Compound	Symmetry	Case	Functional	Remark	Result	experimental value
V6CrOs3Ru2	Immm, orthorhombic	-	DFT-HSE06	-	calculated bandgap 0.00 eV	-
FeRhPdZn	F-43m	-	DFT-PBEsol	-	density of electronic states g(E) within roughly 0.4 eV on either side of the Fermi level 0.744 states/eV per atom; DOS spin polarization near EF -71.50 %; largest local magnetic moment (spin contribution) 3.209 Bohr magnetons	-
ordered GaP0.2As0.4Sb0.4	Cm, monoclinic	-	DFT-HSE06	-	mean atomic volume 24.6 Å³/atom	-
Nb6WPd	I4/mmm, tetragonal	Mo atom occupying a Nb lattice site (next to 12 Nb, 1 Pd and 1 W), site fraction 1/24	DFT-r2SCAN	-	density of electronic states g(E) within roughly 0.4 eV on either side of the Fermi level 0.808 states/eV per atom	-
Hf5Ta2C7	C2/m, monoclinic	N atom occupying a C lattice site (site 4 of 4), site fraction 1/21	DFT-PBEsol	-	energy of substitution -2.02 eV	-
La6Ir2PtNi	R3, rhombohedral	neutral interstitial H atom, calculated in a cell of 30 atoms	HISS	-	density of electronic states g(E) within roughly 0.4 eV on either side of the Fermi level 0.578 states/eV per atom	-
Y2Sc4AsS5	P1, triclinic	-	DFT-r2SCAN	-	calculated bandgap 0.00 eV	-
Mg2PbSnSe4	Pmm2, orthorhombic	-	DFT-HSE06	-	calculated largest spacing between adjacent energy levels near the Fermi level 1.157 eV; calculated energy of the lowest unoccupied state relative to the highest occupied state 1.157 eV	-
VRuCoPt	Pmmm, orthorhombic	neutral Pt vacancy, calculated in a cell of 32 atoms	DFT-r2SCAN	-	density of electronic states g(E) within roughly 0.4 eV on either side of the Fermi level 0.837 states/eV per atom	-
Y8GaSe4S3	R-3m, rhombohedral	Cl atom occupying a Se lattice site (site 2 of 2), site fraction 1/8	DFT-HSE06	-	energy of substitution 1.19 eV	-
AcBr2I	Cmcm	-	DFT-HSE06	-	mean atomic volume 35.2 Å³/atom	-
TaNi5	P2/m	-	SevenNet-0 (machine-learned potential)	-	Voigt–Reuss–Hill shear modulus 64.87 GPa; E_VRH 177.6 GPa; νH 0.369; polycrystalline longitudinal elastic wave velocity vl 5.276 km/s; transverse sound velocity vt of the polycrystalline aggregate 2.407 km/s; Debye temperature from elastic constants 355.5 K	-
Pt2CuZn	R-3m	(11-20) surface, 6.9 Å film	r2SCAN+SOC	-	density of electronic states g(E) within roughly 0.2 eV on either side of the Fermi level 0.621 states/eV per atom	-
InMnGaF6 (11-20)	P312, trigonal	8.1 Å thick film	HISS	-	E_vac − E_CBM 2.24 eV	-
BeZnTe2	Pna21, orthorhombic	-	DFT-HSE06	doubtful	average electron effective mass 0.30 m_0	-
MnFeGa12	Amm2	Zn substituting for Ga (next to 1 Fe and 10 Ga), 1 in 24	DFT-HSE06	doubtful: the cells may differ in a second way, such as a distortion that only some of them made, so their differences needn't come from the stated change	density of electronic states g(E) within roughly 0.4 eV on either side of the Fermi level 0.208 states/eV per atom	-
PdTe2	P-3m1	Al substituting for Pd, 1 in 9	DFT-r2SCAN	-	energy of substitution 0.12 eV	-
LiInSi2O6 clinopyroxene	-	-	r2SCAN+D3(BJ)	-	mean atomic volume 11.1 Å³/atom	volume = 11.19 Å³/atom (diffraction)
MgZn3Te4	-	(11-20) film, about 11 Å thick	optB88-vdW	-	E_vac − E_CBM 3.29 eV	-
SrMnTeO6	P312	-	DFT-r2SCAN	-	largest local magnetic moment (spin contribution) 2.638 Bohr magnetons	-
Rb2CoI4	P21/m, monoclinic	neutral I self-interstitial, calculated in a cell of 28 atoms	r2SCAN+rVV10	-	net spin magnetisation per cell 11 Bohr magnetons; largest local magnetic moment (spin contribution) 2.487 Bohr magnetons	-
Ag2BiO3	Pnn2, orthorhombic	-	r2SCAN+D3(BJ)-ATM	-	formation enthalpy -0.65 eV atom⁻¹	-
Fr2AgGaF6	Fm-3m	neutral F vacancy, 30-atom cell	B3PW91	doubtful	net spin magnetisation per cell 0.500 Bohr magnetons; largest local magnetic moment (spin contribution) 0.167 Bohr magnetons	-
Ag4CuIn	P4/mmm, tetragonal	Mg atom occupying an Ag lattice site (13-fold site), site fraction 1/16	DFT-r2SCAN	doubtful	density of electronic states g(E) within roughly 0.4 eV on either side of the Fermi level 0.301 states/eV per atom	-